Calculated properties

[DFT-LDA] orthorhombic Sb2Se3 (space group Pnma, No. 62): volume = 25.6 Å³/atom; vs measured: volume 27.09 Å³/atom (diffraction)
[GW (G₀W₀@HSE06)] ScGaN2 (space group R-3m, No. 166), under uniaxial strain of +2.4% in the [11-20] direction, other dimensions fixed: calculated band gap = 2.78 eV